Simulation summary

formula  symmetry  system  method  calculated energy gap [eV]  observed
stishovite (SiO2)  P42/mnm  -  HSE06  7.55  optical gap 8.75 eV (single crystal, 290 K, optical absorption threshold)
Ba3La4O9  R3  -  HSE06  4.46  -
NbCo2B4  Immm  on the lattice of CrCo2B4  HISS  0.00  -
GeAsSe  Pnna  +4.5% uniaxial strain along [100]  HSE06+D3(BJ)  2.10  -
In3GaAs2Sb2  Amm2  +2% biaxial strain in the (010) plane  AM05  0.00  -
La4RhAg3  Pmm2  -2.25% biaxial strain in the (100) plane  PBEsol  0.00  -
Ti2Mo5  I4/mmm  -  PBEsol  0.00  -
NaTiSe4  P21/c  +3% biaxial strain in the (010) plane  PBEsol  0.93  -
Nb2Co3Cu  R-3m  -  HSE06  0.00  -
SrCu2SiS4  I-42m  -  evGW@r²SCAN  2.62  SrCu2SiS4 (P3121): band gap 3.04 eV (powder, 295 K, diffuse reflectance)
HgZn2Te3  Cc  -  r2SCAN  0.92  -
C6H6Te6  P21/c  -  HSE06+D3(BJ)  2.57  -